First-principles data

* 1T-titanium diselenide: PBE+D3(BJ) volume per atom 20 Å^3/atom [lab value: volume = 21.60 Å³/atom (diffraction)]
* AlO3Ti (R-3), (11-20)-oriented surface, 9.9 Å thick: PBE maximum site-projected spin moment 0.830 Bohr magnetons
* Al5P2As3 (Cm): PBEsol unit-cell edge length a 13.12 Å, lattice parameter b 3.958 Å, unit cell dimension c 9.690 Å, mass density 3.198 g/cc, average nearest-neighbour interatomic distance 2.397 Å, lattice parameter β (conventional cell) 119.5 degrees
* YScTaNbO8 (P2): PBEsol avg. distance from Nb to its 4 NNs 1.906 Å, avg. distance from Ta to its 4 NNs 1.952 Å